Calculated properties

Co3Al5 (space group Pm) was studied in r²SCAN, where its DOS within ~0.2 eV of E$_F$ equals 0.594 states/eV per atom. Within GGA-PBEsol, TaLaCa$_2$N$_4$ (space group I-4m2, no. 119) (remark: doubtful) is found to have a DOS within ~0.2 eV of E$_F$ of 0.049 states/eV per atom. CuSn$_2$Cd$_3$O$_6$ (space group P4mm, no. 99) was studied in rVV10, where its volume equals 16 Å^3/atom. Within PBEsol+U, ZrSiO4 (space group P21/c) is found to have a volume of 10 Å^3/atom. As measured, ZrSiO4 (I41/amd) has a volume of 10.91 Å³/atom (diffraction). HfSiC$_2$ (space group P3m1, no. 156) was studied in LAK, where its enthalpy of formation equals -0.2 eV per atom. B$_8$N$_7$P (space group Pm, no. 6) (uniaxial strain ∥ [010]: +1.6%) was studied in GGA-PBEsol, where its theoretical E$_g$ (direct) equals 0.482 eV. Within PET-OMat-S (machine-learned potential), Pd2In3Al (space group Cmmm) is found to have an enthalpy of formation of -0.4 eV per atom. Within GGA-PBEsol, Al$_5$Rh$_2$ (space group P6$_3$/mmc, no. 194) is found to have a DOS within ~0.4 eV of E$_F$ of 0.173 states/eV per atom. Within PBE+U, Ni$_3$PdF$_8$ (space group R-3, no. 148) is found to have a volume of 11 Å^3/atom. AgHgPS3 (space group Cc) was studied in LDA, where its volume equals 20 Å^3/atom. rock-salt ZrC was studied in GGA-PBE, where its elastic stiffness constant C$_{44}$ equals 153.8 GPa, its Poisson's ratio (Hill) equals 0.205, its aggregate compressional wave velocity V$_P$ equals 8.211 km s⁻¹, its speed of sound (shear waves, polycrystal) equals 5.001 km s⁻¹ and its elastic-constant Debye temperature T$_D$ equals 699.7 K. In the lab, it shows a C44 of 159 GPa (rock salt, single crystal), a Poisson's ratio of 0.19 (cubic), a longitudinal speed of sound of 8.24 km/s (298 K) and a Debye temperature of 700 K (from elastic constants, per gram-atom basis, average or preferred value). InAlPAs (space group Pmm2) was studied in WC, where its wavenumber of the lowest-lying optical phonon at the Brillouin zone centre (negative if imaginary) equals 76.56 1/cm. Li$_5$In$_3$O$_4$ (space group C2/m, no. 12) (5 GPa) was studied in GGA-PBE, where its DOS within ~0.4 eV of E$_F$ equals 0.122 states/eV per atom. Within revPBE, MoFePSb (space group Pm, no. 6) is found to have a magnetization M of 0.3 Bohr magnetons per atom. AgCs$_2$PCl$_6$ (space group P4/mmm, no. 123) (6 GPa) was studied in PET-OMat-S (machine-learned potential), where its volume equals 24 Å^3/atom. HInO$_2$ (space group Pa-3, no. 205) (initialized in the P213 phase) was studied in SevenNet-l3i5 (machine-learned potential), where its volume equals 10 Å^3/atom. Experiment gives HInO2 (Pmn21) a volume of 9.80 Å³/atom (diffraction).